Within PET-OMAD-S (machine-learned potential), ordered In0.2Ga0.8P (I-4) (remark: without LO-TO splitting) is found to have a highest zone-center phonon frequency of 367 cm⁻¹.
Within r²SCAN, WP2 (C2/m) (-1.5% biaxial strain in the (100) plane) is found to have a volume of 14.4 Å³ per atom. Measurements on unstrained WP2 (C2/m) find a volume of 14.60 Å³/atom (diffraction).
Ni2Fe3 (Immm) was studied in GGA-PBEsol, where its net magnetic moment equals 1.74 μB per atom. In experiments on Fe0.6Ni0.4 (alloy, Fm-3m), the saturation moment per atom is 1.82 μB.
TbRu2B2 (I4/mmm) (-1% uniaxial strain along [110]) was studied in PET-OMat-S (machine-learned potential), where its lowest optical phonon at the zone centre (negative if imaginary) equals 95.07 cm⁻¹.